Computed values

formula, symmetry, case, functional, remark, result, experiment
wurtzite CuCl, -, -, DFT-r2SCAN, -, volume 19.2 A^3/atom, volume 21.25 Å³/atom (diffraction)
zinc-blende ZnS, F-43m, -0.75% biaxial strain in the (110) plane, PBEsol+D3(BJ), -, volume 18.9 A^3/atom, unstrained ZnS (F-43m): volume 19.84 Å³/atom (diffraction)
SrSi2, No. 212, -, DFT-PBE, doubtful: the gap is so narrow that the bands may be crossed or inverted, calculated lowest direct bandgap 0.133 eV, "smallest direct gap 0.04 eV (polycrystal, interband onset in infrared optical conductivity)"
NiCoFe2, No. 10, -, DFT-PBEsol, -, magnetic moment per atom 1.86 Bohr magnetons per atom, -
NiPd3FeMn3, No. 44, -1.5% uniaxial strain along [100], DFT-PBEsol, not the ground state, magnetic moment per atom 1.98 Bohr magnetons per atom, -
ordered NbS0.5SeTe0.5, No. 156, P3m1 order with 31% unlike pairs, MACE-MPA-0 (machine-learned potential), doubtful: it includes the strain energy of another functional's geometry, "E_rel (reference: P3m1 ordering, 8% unlike pairs) -1.032 meV atom⁻¹", -
ZrO2, Pca21, -1.2% uniaxial strain along [100], DFT (LDA), -, "strain energy per atom 1.709 meV atom⁻¹; uniaxial stress (+ tensile, − compressive) -3.882 GPa", -
cubic BiBa2SbO6, -, +2.4% biaxial strain in the (001) plane, HSE06@PBE, -, calculated bandgap energy 2.53 eV, -